Computed values

According to GGA-PBE, Zr2Ti2NbN5 in Immm has a density of states within about 0.2 eV of the Fermi energy of 0.402 states/eV per atom.
At the HSE06@PBE level, the (111) surface of diamond cubic Si in Fd-3m (12.6 Å film, hydrogen-capped) shows an electron affinity χ of 3.54 eV.
In the lab, bulk SnS (orthorhombic, Pnma) shows a band gap of 1.1 eV (approximate). At the HSE level, the (010) surface of alpha-SnS in Pnma (8.1 Å film) shows a computed bandgap energy of 1.62 eV.
At the revTPSS level, the point defect Si_{Sn}^× (site 2 of 3) in monoclinic Si2GeSn in Cm, no. 8 (36-atom host supercell, chemical potentials taken from the elemental phases) (remark: doubtful: it includes the strain energy of another functional's geometry) shows a ΔEf of 0.00 eV.
Experimentally, Fe2B (I4/mcm) has a work function of 3.3 eV. According to optB86b-vdW, the (101) surface of tetragonal Fe2B in I4/mcm (6.4 Å film) has an E_vac − EF of 4.54 eV.
According to GGA-PBE, the (11-20) surface of Cd5SSe4 in R3m (6.5 Å film) has an electron affinity χ of 4.20 eV.
According to r²SCAN, the point defect P_{Si} (site 5 of 5) in hexagonal CSi5 in P-6m2, no. 187 (1 in every 30 substituted) has a substitution energy E_sub of -0.31 eV.
At the r²SCAN level, Ta2VB6 in R-3m shows a unit-cell parameter a of 5.294 Å and a lattice constant c of 9.727 Å.
According to GGA-PBE, monoclinic Pt4Si3Ge in Pm, no. 6 has a density ρ of 12.32 g/cm^3, an average nearest-neighbor distance of 2.452 Å, a unit-cell parameter a of 5.715 Å, a lattice parameter b of 3.646 Å, a lattice constant c of 6.063 Å and a lattice angle β of the conventional cell of 90.16 °.
At the r2SCAN+D3(BJ)-ATM level, rhombohedral LaYO3(10-10) surface in R32, no. 155 (slab thickness = 6.9 Å) (remark: doubtful: it includes the strain energy of another functional's geometry) shows an E_surf of 1.11 J/m².
According to r²SCAN, a (0001)-oriented film of Al (approximately 7 Å thick) has a density of states within about 0.2 eV of the Fermi energy of 0.328 states/eV per atom.
Experimentally, bulk KF (Fm-3m) has a band gap of 10.8 eV. At the HSE06@PBE level, rock-salt KF(0 0 1) surface (slab thickness = 10.8 Å) shows a computed bandgap energy of 7.10 eV.
At the SevenNet-l3i5 (machine-learned potential) level, the point defect V_{S}^× (next to 3 Mo) in trigonal TaMoS2Se2 in P3m1, no. 156 (24-atom host supercell, chemical potentials taken from the elemental phases) (remark: doubtful: it includes the strain energy of another functional's geometry) shows a ΔEf of 2.70 eV.
At the GGA-PBEsol level, tetragonal MnFeNi2(1 0 0) surface in I-4m2, no. 119 (slab thickness = 5.2 Å) (remark: not the ground state) shows an average nearest-neighbor distance of 2.390 Å, a vertical distance between the film's topmost and bottommost nuclei of 3.864 Å and a shortest nearest-neighbor distance of 2.361 Å.
At the GGA-PBEsol level, orthorhombic Si3Ge2Sn(0 1 0) surface in Imm2, no. 44 (4.0 Å film with H-terminated surfaces) shows an electron affinity χ of 3.29 eV.
According to PET-OMat-S (machine-learned potential), orthorhombic ScGeSbTe4 in F222, no. 22 has a V/N of 30.8 Å³ per atom.
According to WC, monoclinic Nb4TaVC2N4 in Cm, no. 8 has a density of states within about 0.4 eV of the Fermi energy of 0.481 states/eV per atom.
According to r²SCAN, the point defect Ni_{Li} in half-Heusler LiZnP (1 in every 16 substituted) has a substitution energy E_sub of 2.30 eV.
As measured, LaBO3 (P21/m) has a = 6.348, b = 5.084, c = 4.186 Å (diffraction, on the paper's own axes) and a density of 5.12 g/cm³ (high-temperature monoclinic, X-ray density). According to GGA-PBE, H-LaBO3 has a unit-cell parameter a of 4.200 Å, a lattice parameter b of 5.127 Å, a lattice constant c of 6.440 Å, a density ρ of 4.994 g/cm^3, an average nearest-neighbor distance of 1.587 Å and a lattice angle β of the conventional cell of 108.5 °.
According to GGA-PBEsol, rhombohedral Hg2Mg3S4Se(11-20) surface in R3m, no. 160 (slab thickness = 4.1 Å) has an E_surf of 0.36 J/m².
According to LDA, tetragonal HfTi2N2O in I4mm, no. 107 has a density of states within about 0.2 eV of the Fermi energy of 0.466 states/eV per atom.
At the HSE level, the (11-20) surface of KO3Br in R3m (11.8 Å film) shows an ionization energy of 7.49 eV.
At the LDA level, the point defect V_{Fe}^× in tetragonal Fe2Ni in I4/mmm, no. 139 (27-atom supercell at -0.5% (001) epitaxial strain) shows a density of states within about 0.4 eV of the Fermi energy of 1.335 states/eV per atom, a spin polarization around the Fermi energy of 8.89 %, a net spin magnetic moment per cell of 39.53 μB and a max. atomic spin moment ms of 2.272 μB.
At the r2SCAN+rVV10 level, tetragonal Pb3Si2C(1 0 0) surface in I-4m2, no. 119 (slab thickness = 6.2 Å) shows an E_surf of 0.47 J/m².
According to MACE-MPA-0 (machine-learned potential), tetragonal CsRb2TaO8 in I-42m, no. 121 has a bulk modulus B of 39 GPa.
At the r²SCAN level, the (001) surface of TiSiO4 in P2/c (8.9 Å film) shows an ionization energy of 6.21 eV.
According to r²SCAN, the point defect Mo_{Nb} in tetragonal NbRh in P4/mmm, no. 123 (1 in every 16 substituted) (remark: doubtful) has a substitution energy E_sub of 0.21 eV.
According to CHGNet 0.3.0 (machine-learned potential), monoclinic Si8Ge7S in Cm, no. 8 (near configuration) has an E(pair) − E(isolated defects) of -0.103 eV.
At the GGA-PBE level, monoclinic InAl2AsBi2(0 1 0) surface in Cm, no. 8 (slab thickness = 6.7 Å) shows an E_vac − EF of 4.52 eV.
According to GGA-PBEsol, hexagonal TaInSe2(11-20) surface in P-6m2, no. 187 (slab thickness = 10.2 Å) (remark: doubtful) has a density of states within about 0.2 eV of the Fermi energy of 0.428 states/eV per atom.
At the PBE+D3(BJ) level, rhombohedral In2PAs(11-20) surface in R3m, no. 160 (slab thickness = 6.3 Å) shows an ionization energy of 4.98 eV.
According to GGA-PBEsol, triclinic Na2SnSe3 in P-1, no. 2 has a computed bandgap energy of 1.08 eV.